According to r2SCAN, rubidium tungsten oxide (Rb3W2O8) (space group #13) (remark: the magnetic order is undecided) has a maximum local moment m_max of 0.42 Bohr magnetons, a μ_0M of 0.05 T and an energy gain of the FM state over the most stable alternative spin configuration of 0.0 meV per magnetic atom.

According to r2SCAN, a neutral vacancy on the O sublattice (V_{O}) in iridium trioxide (space group #167) (in the oxygen-rich limit) has a ΔE_f of 1.93 eV.

According to r2SCAN, the (123) surface of Y3Cu2Al9 (space group Immm) has a fluorine adsorption energy calculated with the r²SCAN functional of -2.45 eV.

According to r2SCAN+rVV10, potassium lead scandium oxide (KPb5ScO12) (space group #12) has a B_0 of 69 GPa.

According to r2SCAN (on a learned potential's structures, which DFT didn't relax again where its forces were small, with any size correction from that potential's own relaxations), radium tin oxide (RaSnO3) (space group #194) has a copper interstitial migration energy along the most favorable pathway of 2.25 eV.

According to r2SCAN, scandium tin oxide (Sc4Sn3O12) (space group #2) has an average volume per atom of 11.6 A^3/atom.

At the r2SCAN+rVV10 level, Cs2ZnSnSe4 (space group P42/mcm) shows a total magnetic moment per atom of 0.00 μ_B/atom.

According to r2SCAN+rVV10, Cs3NaMg4Te4Cl4 (space group #215) has an energy above the convex hull of competing phases of 72 meV atom⁻¹.

At the r2SCAN+D4 level, niobium ditelluride (space group #160) shows a B_0 of 30 GPa.

At the r2SCAN level, LaYCu2O2Se2 (space group #99) shows a total magnetic moment per atom of 0.00 μ_B/atom.

At the r2SCAN level, Hf2AsN2 (space group #164) shows a total magnetic moment per atom of 0.00 μ_B/atom.

According to r2SCAN, SrB2S4 (space group #148) has a total magnetic moment per atom of 0.00 μ_B/atom.

According to HSE06, Li17Al17As4Se8S20 (space group P-42m) has a computed VBM–CBM gap of 3.56 eV.

According to HSE06+D3, Cs3NaW2S8 (space group P-3m1) has a total magnetic moment per atom of 0.00 μ_B/atom.

At the r2SCAN level, the (210) surface of TiCuGe (space group Pnma) (slab: large) shows a hydrogen adsorption energy calculated with the r²SCAN functional of -0.63 eV.

When LiF (Fm-3m) is measured, the density is 2.63 g/cm³ (theoretical density) and the cohesive energy is 4.45 eV per atom (from formation heats). According to r2SCAN, lithium fluoride (space group #62) has a D_calc of 2.52 g/cm3, an energy above the convex hull of competing phases of 66 meV atom⁻¹ and an atomization energy per atom of 4.33 eV/atom.

In the lab, BaSrTi2O6 (alloy, Pm-3m) shows a smallest direct gap of 3.96 eV (film, optical transmittance) and a band gap of 3.46 eV (film, optical absorption edge). At the HSE06 level, BST50 (space group #15) shows a computed direct band gap of 6.00 eV, a computed band gap including spin-orbit coupling of 5.94 eV, a D_calc of 4.14 g/cm3 and an energy above the convex hull of competing phases of 40 meV atom⁻¹.

According to r2SCAN+rVV10, CsSn9Se12S6 (space group P-3m1) has a B_0 of 16 GPa.

At the r2SCAN level, a neutral vacancy on the N sublattice (V_{N}) in lithium magnesium hafnium nitride (Li2MgHf2N4) (space group #6) (in the nitrogen-rich limit) shows a ΔE_f of 4.42 eV.

At the r2SCAN level, Sr5GdYAl(BO3)6 (space group #1) shows a total magnetic moment per atom of 0.00 μ_B/atom.

According to r2SCAN, TlCa2W2ReO12 (space group #15) has a shear modulus of 22 GPa and an E of 58 GPa.

According to r2SCAN, the (011) surface of yttrium rhodium oxide (YRhO3) (space group #63) has a surface energy per unit area of 1.72 J/m2.

At the r2SCAN level, CsSc2SbTe2 (space group #164) shows a total magnetic moment per atom of 0.00 μ_B/atom.

At the HSE06, as a correction to r2SCAN+rVV10 level, the (010) surface of potassium copper phosphide (K2CuP) (space group #63) shows a HSE06 ionization potential of 3.07 eV and an EA (HSE06) of 1.18 eV.